First-principles data

We ran LDA on ε-HfH2 ((001) biaxial strain, ε = +0.8%) and found that its volume is 8.3 Å³ per atom. Experiment gives unstrained HfH2 (I4/mmm) a volume of 8.79 Å³/atom (diffraction).

When AlTi2C MAX phase (space group P63/mmc) (under 5 GPa) is calculated with LDA, the density of states within about 0.2 eV of the Fermi level is 0.328 states/eV per atom.